Computed values

- CaCu₄Si₃ (space group P4/mmm), neutral V_{Cu}, 32 atoms per supercell: r²SCAN density of states within about 0.4 eV of the Fermi level 0.365 states/eV per atom
- ordered WS₁.₄Se₀.₆ (space group Cm), two-dimensional structure, 1 ML: r2SCAN+D3(BJ) theoretical band gap 1.9 eV; vs measured: WS1.4Se0.6 (alloy, P63/mmc): optical gap = 1.81 eV (1 layer, micro-photoluminescence peak)
- MoS₈VW₂ (space group Imm2), As_{S} (site 3 of 4), 1-in-16 replacement: DFT-LDA density of states within about 0.4 eV of the Fermi level 0.444 states/eV per atom
- luzonite AsCu₃S₄, Ir_{As}, 1-in-4 replacement: r²SCAN lattice constant a 5.253 Å, lattice constant c 10.44 Å, mean distance from the doped site to its 4 nearest neighbours 2.243 Å, change in volume per atom -0.559 %
- B2 CuPd, Ga_{Pd}, 1-in-16 replacement: GGA-PBEsol lattice constant a 2.959 Å, mean distance from the doped site to its 8 nearest neighbours 2.545 Å, change in volume per atom -0.255 %
- Ni₈Ti(100) surface (space group I4/mmm), thickness t = 11.1 Å: GGA-PBEsol surface energy 2.9 J/m2
- W2CrPdN (space group P4/mmm): PBEsol+DMFT theoretical band gap 0.0 eV
- Co₂Cu₃Zr₃(10-10) surface (space group P-62m), thickness t = 17.0 Å: r²SCAN mean distance to the nearest neighbour 2.550 Å, distance between the film's outermost nuclei 15.63 Å, shortest distance between two atoms 2.474 Å
- Ag₂Cu₇(11-20) surface (space group P-31m), thickness t = 9.1 Å: HSE (remark: doubtful: it includes the strain energy of another functional's geometry) surface energy 1.2 J/m2
- ordered Ge₀.₇₅Si₀.₂₅C (space group Pm), neutral V_{C} (site 1 of 4), 32-atom simulation cell, with respect to the elemental phases: GGA-PBEsol formation energy -0.4 eV
- HgIn₄Te₃ (space group P2/c), Bi_{Te} (site 2 of 3), 1-in-12 replacement: r2SCAN+SOC (remark: doubtful: it includes the strain energy of another functional's geometry) substitution energy 0.9 eV
- cinnabar CdTe, Sc_{Cd}, 1-in-12 replacement: r²SCAN theoretical widest gap near the Fermi level 0.869 eV; vs measured: undoped CdTe (F-43m): band gap = 1.51 eV (single crystal, 300 K, optical absorption)
- Cu₂NiPd(10-10) surface (space group R-3m), thickness t = 6.0 Å: HISS (remark: doubtful: it includes the strain energy of another functional's geometry) surface energy 1.3 J/m2
- Al₅AuPtSr(100) surface (space group Imm2), thickness t = 6.2 Å: GGA-PBEsol (remark: doubtful) density of states within about 0.2 eV of the Fermi level 0.454 states/eV per atom
- sulvanite-type Cu₃Te₄V, Ni_{Cu}, 1-in-12 replacement: r²SCAN (remark: doubtful: the moment doesn't fit the electron count, so bands are partly filled on this k-mesh) net spin moment of the cell 0.655 μB, largest spin moment on one atom 0.449 μB
- ordered Ga₀.₅Al₀.₅P(11-20) surface (space group R-3m), thickness t = 9.6 Å: r²SCAN surface energy 1.0 J/m2
- Ag₂Pd₃Y₃(10-11) surface (space group P6₃/mcm), thickness t = 6.6 Å: r²SCAN work function 3.3 eV
- Cu2TeCl6 (space group R-3), sheet, 2 layers: rev-vdW-DF2 cleavage energy 0.2 J/m2
- KCdCl3 (space group Imma), S substituting for Cl (4-fold site), 1 in 18: MS0 (remark: doubtful: it includes the strain energy of another functional's geometry) substitution energy 2.6 eV
- Ba₃O₅Si (space group I4/mcm), Nb_{Si}, 1-in-4 replacement: r²SCAN lattice constant a 7.297 Å, lattice constant c 11.59 Å, mean distance from the doped site to its 4 nearest neighbours 1.878 Å, change in volume per atom 2.768 %
- A15 AuTa₃, Sc_{Ta}, 4.17% Sc-doped: OFR2 density of states within about 0.4 eV of the Fermi level 1.052 states/eV per atom
- fluorite-type PtSn2, substitutional rhenium impurity at the tin site, 1/16 substitution: r²SCAN lattice constant a 6.446 Å, mean distance from the doped site to its 4 nearest neighbours 2.706 Å, change in volume per atom -1.601 %
- GeMnZr (space group Pnma): SCAN+rVV10 net magnetic moment 1.0 μB/atom
- Ba₃GaZn₃ (space group P-1): r²SCAN lattice constant a 5.168 Å, lattice constant b 6.180 Å, lattice constant c 15.18 Å